Simulation summary

r2SCAN+rVV10 predicts that Cl2 Cr1 F1 in No. 71 ((001) biaxial strain, ε = -1%) has a lattice constant a of 3.345 Å, a lattice constant b of 3.796 Å, a lattice constant c of 11.62 Å, a density of 3.196 g/cm³, a mean distance to the nearest neighbour of 2.116 Å and a shortest distance from Cr to its first shell of neighbours of 1.898 Å.

mBJ predicts that zinc-blende CdS in F-43m (+3% uniaxial strain along [110], other dimensions held) has an electron effective mass of 0.25 electron masses. As measured, unstrained CdS (P63mc) has an electron mass of 0.2 m_e (at Γ).

PET-OMAD-S (machine-learned potential) gives Ag1 Au8 Pb2 in No. 12 a bulk modulus of 94 GPa.

PBEsol+SOC predicts that Co3 Hf2 Mn1 in No. 166 ((0001) biaxial strain, ε = -1.5%) has a magnetic moment of 0.37 μB per atom.

PET-MAD-S 1.6+D3(BJ) (machine-learned potential) gives C6F4S4 in P21/c a volume of 15.6 Å³ per atom.

MACE-MPA-0 (machine-learned potential) predicts that Sc2Rh4Pd2B in I4/mmm has a bulk modulus of 174 GPa.

rSCAN gives Hf3 Sb2 Sc1 in No. 115 a density of states within about 0.2 eV of the Fermi level of 0.814 states/eV per atom.

DFT (r2SCAN) predicts that MgCd2Zn3S6 in P3m1 (P3m1 order with 21% unlike pairs) has a hole mass (harmonic mean over directions) of 0.648 m_e and an energy relative to the P3m1 order with 14% unlike pairs of 0.774 meV/atom.

r2SCAN-L predicts that Al2 Cu1 Ga1 Ru2 in No. 139 has a density of states within about 0.4 eV of the Fermi level of 0.414 states/eV per atom.

rSCAN predicts that Ba2 O1 Te1 in No. 129 ((001) biaxial strain, ε = -2%) has a calculated smallest direct gap of 2.152 eV. Measurements on Ba2 O1 Te1 (P4/nmm) find an optical gap of 2.93 eV (for light polarised perpendicular to c, at an unstated temperature, by optical absorption, on a thin flake of a single crystal).

PET-OMAD-S (machine-learned potential) predicts that Cu1 Ga1 La1 in No. 194 has a shear modulus (Hill average) of 21.73 GPa, a Young's modulus (Hill average) of 58.61 GPa, an elastic constant C11 of 127.8 GPa, an elastic constant C12 of 66.92 GPa, an elastic constant C13 of 49.04 GPa and an elastic constant C33 of 58.94 GPa.

PBEsol+SOC predicts that D03-ordered triiron aluminide ((111) biaxial strain, ε = -2%) has a magnetic moment of 1.38 μB per atom. Experimentally, unstrained Fe3Al (Fm-3m) has a saturation moment per atom of 1.3 μB.

PET-OMat-S (machine-learned potential) predicts that TiRhPtCu in Pmmm has a formation energy of -0.67 eV per atom.

AM05 predicts that LaAu2Cu2 in I4/mmm has a formation energy of -0.25 eV per atom.

SevenNet-0 (machine-learned potential) gives Al4 Cu1 Rh3 in No. 123 a formation energy of -0.90 eV per atom.

r2SCAN+D3(BJ) gives silver aluminum selenide (AgAlSe2) in No. 115 ((001)-plane biaxial strain: +3%, cell clamped out of plane) an energy relative to the unstrained cell of 16.34 meV/atom and a mean in-plane stress, positive in tension of 3.450 GPa.